Computed values

tetragonal BaTiO3, -2.4% biaxial strain in the (110) plane, other dimensions held by DFT (LDA) -> mean clamped-ion dielectric constant 6.338, static refractive index n(0) averaged over directions 2.517 [measured: unstrained BaTiO3 (P4mm): electronic permittivity 5.4; unstrained BaTiO3 (perovskite, P4mm): refractive index 2.4]
Ca6SSe5 (C2/m) by DFT-PBEsol -> atomic volume 25 Å3/atom
GdCuMnGe2 (I-4m2) by DFT-PBEsol -> lowest zone-centre optic mode frequency (negative when imaginary) 103.8 cm-1
La2PSe (P4/mmm) by DFT (LDA) -> formation energy -1.9 eV/atom
Heusler TiCo2Al (Fm-3m) by DFT-PBEsol -> DOS within ~0.2 eV of E_F 0.490 states/eV per atom, mean Fermi speed 3.025 10⁵ m/s, spin polarisation of the electronic states near the Fermi level 57.62 %, maximum spin magnetic moment on a single atom 0.574 Bohr magnetons [measured: ordered moment 0.35 μB (for Co)]
CsRbTe (P42/mmc) by DFT-PBEsol -> bulk modulus B 12 GPa
MgGa2SiN4 (I-42m), +3% biaxial strain in the (001) plane by DFT-PBEsol -> atomic volume 11 Å3/atom
BI3 (P63/m), at 6 GPa by r2SCAN+D3(BJ) (remark: without LO-TO splitting) -> maximum zone-center phonon frequency (no LO-TO splitting) 716 cm-1
AgCuIn2Te4 (I-42m) by DFT (LDA) -> formation energy -0.2 eV/atom
BaMgAg2Al (Imm2) by DFT-PBEsol -> bulk modulus B 40 GPa
Mo3S3Se2Te (Cm), -0.75% biaxial strain in the (001) plane by r2SCAN+D3(BJ) (remark: without LO-TO splitting) -> maximum zone-center phonon frequency (no LO-TO splitting) 431 cm-1
Tl4GeSb2Te (I-42m) by WC (remark: doubtful: it includes the strain energy of another functional's geometry) -> formation energy 0.1 eV/atom
SrPdH4 (Immm), +3% shear strain between [001] and [100] by r2SCAN+rVV10 -> strain-induced change in total energy 0.388 meV atom⁻¹, shear stress τ 0.341 GPa
TaNiP (P63/mmc) by PET-OMat-S (machine-learned potential) -> elastic stiffness coefficient c44 124.7 GPa, Poisson's ratio (Hill) 0.297, longitudinal acoustic velocity (polycrystalline average) 5.834 km s⁻¹, transverse acoustic velocity v_T in polycrystalline form 3.133 km s⁻¹, elastic Debye temperature θ_D 437.2 K
YCuNiGe2 (I-4m2) by DFT (LDA) -> DOS within ~0.2 eV of E_F 0.395 states/eV per atom
ordered NbW0.5Mo0.5 (Cmm2) by HISS -> DOS within ~0.2 eV of E_F 0.600 states/eV per atom, mean Fermi speed 6.233 10⁵ m/s
NbMoRu (P4/nmm) by r2SCAN+SOC (remark: doubtful: it includes the strain energy of another functional's geometry) -> formation energy -0.1 eV/atom
Sr2Cd2SiGe (P4mm), on the lattice of Sr2Mg2SiGe by DFT-r2SCAN (remark: without LO-TO splitting) -> maximum zone-center phonon frequency (no LO-TO splitting) 224 cm-1
SrGeSn2O6 (Imm2) by SevenNet-0+D3(BJ) (machine-learned potential) -> atomic volume 14 Å3/atom
LuTeH (P-6m2) by DFT-HSE06 -> computed energy gap 2.1 eV
ordered Ga0.25Al0.75N (R-3m), -1% biaxial strain in the (0001) plane by DFT-r2SCAN -> lattice constant a 2.858 Å, cell parameter along the c axis 28.37 Å, crystal density 5.131 g/cm3, average nearest-neighbor distance ⟨d_NN⟩ 2.021 Å, shortest bond length from N to its first coordination sphere 2.009 Å, longest N bond length in the first coordination shell 2.072 Å
VMoN (P4/nmm) by DFT-PBEsol -> lowest zone-centre optic mode frequency (negative when imaginary) 151.9 cm-1
V2Te (P4/nmm) by vdW-DF3-opt2 -> bulk modulus B 68 GPa
B7N4As3 (I-4m2) by DFT-PBEsol -> bulk modulus B 230 GPa